Calculated properties

MnFe2Co2 [Immm], (001) surface, 6.1 Å film / r2SCAN+rVV10 (remark: doubtful: it includes the strain energy of another functional's geometry) / surface energy 2.97 J/m2
Mg2GeSiO6 [R3], neutral Mg-on-Ge antisite, 40-atom cell / optB88-vdW / calculated widest gap near the Fermi level 4.708 eV / calculated gap between filled and empty levels 0.000 eV
Sn4S7Se [P3m1] / PET-OMAD-S+D3(BJ) (machine-learned potential) / energy of formation -0.56 eV/atom
NbIrGe [Pnma], (010) surface, film thickness 7.8 Å / GGA-PBE / work function 4.58 eV
1T-HfS2 [P-3m1], nanosheet, thickness of 3 layers / r2SCAN+rVV10 / calculated band gap 1.42 eV; vs experimental value: HfS2 (P-3m1): band gap = 2.06 eV (an indirect gap, at 20 K, by optical transmittance and thermoreflectance, on a single crystal)
Sc4InN5 [C2/m], (100) surface, film thickness 18.4 Å / HSEsol / calculated band gap 0.49 eV
Cd3HgSTe2Se [Cm] / r²SCAN / lattice constant a 8.909 Å / lattice constant b 8.919 Å / lattice constant c 6.261 Å
LaIrSi3 [I4mm], neutral vacancy on the iridium sublattice, supercell size: 45 atoms / GGA-PBEsol / density of states within about 0.4 eV of the Fermi level 0.331 states/eV per atom
chalcopyrite Ga2PAs [I-42d] / PBE+D3 (remark: doubtful: it includes the strain energy of another functional's geometry) / energy of formation -0.38 eV/atom
InAlO3 [P63/mmc], Ge substituting for Al, 1 in 6 / SevenNet-l3i5+D3(BJ) (machine-learned potential) / substitution energy 4.52 eV
PtGe2 [Pnnm], (001) surface, 4.4 Å film / GGA-PBEsol (remark: doubtful) / density of states within about 0.2 eV of the Fermi level 0.483 states/eV per atom
Ti2AgLi [P4mm], Hf substituting for Ti (next to 4 Li and 8 Ti), 6.25% Hf / GGA-PBE / lattice constant a 2.913 Å / lattice constant c 8.291 Å / mean distance from the doped site to its 12 nearest neighbours 2.991 Å / change in volume per atom 0.969 %
Ca3S2Se [P-6m2] / r2SCAN+rVV10 (remark: doubtful: it includes the strain energy of another functional's geometry) / energy of formation -2.37 eV/atom
HfTiO4 [I4_1/a] / HSEsol / calculated band gap 4.83 eV; vs experimental value: HfTiO4 (orthorhombic, Pbcn): optical gap = 3.42 eV (nanostructure, nanocrystalline sputtered film, allowed indirect transition, optical transmission)
ScNbGa2 [P4/mmm], (110) surface, film thickness 4.1 Å / GGA-PBE / calculated band gap 0.00 eV
zinc-blende HfC [F-43m], neutral Hf interstitial, 32-atom cell / r²SCAN / largest shift of a host atom 0.268 Å